AM05 gives Ti5SiN8 (I-4, #82) (+1% uniaxial strain along [100]) a computed smallest direct gap of 1.231 eV.
Measurements on BN (hexagonal (h-BN), P63/mmc) find a smallest direct gap of 6.45 eV (film, doped, 300 K, photocurrent excitation spectroscopy). HSE06@PBE predicts that h-BN (P63/mmc) has a computed smallest direct gap of 4.855 eV.
DFT-PBE gives ordered BeZnS1.5Se0.5 (P3m1, #156) a computed smallest direct gap of 2.058 eV.
HSE06@PBE predicts that Mg3S2Se (P-3m1) (+1% biaxial strain in the (11-20) plane) has a computed smallest direct gap of 3.933 eV.